Simulation summary

With DFT (r2SCAN), we obtain for YIrIn4 (Cmcm) an atomic volume of 23 Å^3/atom.
With DFT (r2SCAN), we obtain for rhombohedral Sr₁₂RhAu₆ (#148) an atomic volume of 37 Å^3/atom.
With r²SCAN+rVV10, we obtain for monoclinic Tl₂Pb₃Br₈ (#12) an atomic volume of 39 Å^3/atom.
Calculations on monoclinic Ba₃La₂UN₆ (#12) with DFT (r2SCAN) yield an atomic volume of 19 Å^3/atom.
Calculations on monoclinic Sc₈Ag₂Zn (#12) with DFT (r2SCAN) yield an atomic volume of 22 Å^3/atom.
With r²SCAN+rVV10, we obtain for Pb2La4I3 (P-3m1) an atomic volume of 38 Å^3/atom.
Calculations on Cs2Sb4O7 (P-1) with DFT (r2SCAN) yield an atomic volume of 23 Å^3/atom.
With DFT (r2SCAN), we obtain for SrAuSi (P213) an atomic volume of 24 Å^3/atom.
Calculations on orthorhombic KCaI₃ (#63) with r²SCAN+rVV10 yield an atomic volume of 39 Å^3/atom.
With r²SCAN+U, we obtain for triclinic Sr₂Cu(HSeO₃)₂(SeO₃)₂ (#2) an atomic volume of 14 Å^3/atom.
Calculations on monoclinic Sr₂ZnSi (#11) with DFT (r2SCAN) yield an atomic volume of 30 Å^3/atom.
Experimentally, NpNi2 (Fd-3m) has a volume of 14.90 Å³/atom (diffraction). With DFT (r2SCAN), we obtain for cubic NpNi₂ (#227) an atomic volume of 15 Å^3/atom.
With DFT (r2SCAN), we obtain for hexagonal Sc₄AuC₂P (#187) an atomic volume of 16 Å^3/atom.
With r²SCAN+rVV10, we obtain for orthorhombic RbHgBrCl₂ (#63) an atomic volume of 31 Å^3/atom.
Calculations on cubic AlHf₄S₈ (#216) with DFT (r2SCAN) yield an atomic volume of 21 Å^3/atom.
With DFT (r2SCAN), we obtain for tetragonal Rh₁₄CuZn (#123) an atomic volume of 14 Å^3/atom.
With DFT (r2SCAN), we obtain for tetragonal NbRhPt₂ (#123) an atomic volume of 15 Å^3/atom.
With DFT (r2SCAN), we obtain for monoclinic Ca₃Pt₃Ge (#12) an atomic volume of 22 Å^3/atom.
With r²SCAN+rVV10, we obtain for triclinic C₁₂H₁₁Cl₃N₃Ru (#2) an atomic volume of 11 Å^3/atom.
Calculations on rhombohedral Si₃H (#166) with r²SCAN+rVV10 yield an atomic volume of 18 Å^3/atom.
Experiment gives Fe5Si3 (P63/mcm) a volume of 11.58 Å³/atom (diffraction). Calculations on tetragonal Fe₅Si₃ (#140) with DFT (r2SCAN) yield an atomic volume of 11 Å^3/atom.
With DFT (r2SCAN), we obtain for tetragonal MnPt₆Al (#123) an atomic volume of 15 Å^3/atom.
With DFT (r2SCAN), we obtain for Y2PtAl6Ge4 (R-3m) an atomic volume of 20 Å^3/atom.
Calculations on rhombohedral Pd₂GaAl₄ (#166) with DFT (r2SCAN) yield an atomic volume of 18 Å^3/atom.
Calculations on orthorhombic Ca₄Pt₃Au (#25) with DFT (r2SCAN) yield an atomic volume of 23 Å^3/atom.
With r²SCAN+rVV10, we obtain for monoclinic La₄AsP₂Te (#10) an atomic volume of 29 Å^3/atom.
With DFT (r2SCAN), we obtain for rhombohedral La₄Ga₃ (#166) an atomic volume of 30 Å^3/atom.
Calculations on rhombohedral KSnCl₃ (#161) with r²SCAN+rVV10 yield an atomic volume of 31 Å^3/atom.
With DFT (r2SCAN), we obtain for Mn2RhZn (F-43m) an atomic volume of 14 Å^3/atom.
Calculations on rhombohedral Cs₂TlZn₃F₁₂ (#166) with DFT (r2SCAN) yield an atomic volume of 16 Å^3/atom.
Calculations on rhombohedral ordered Mg₀.₂₅Cd₀.₇₅Cl₂ (#166) with r²SCAN+rVV10 yield an atomic volume of 24 Å^3/atom.
Calculations on tetragonal Y₂MgAu₃Zn₄ (#115) with DFT (r2SCAN) yield an atomic volume of 19 Å^3/atom.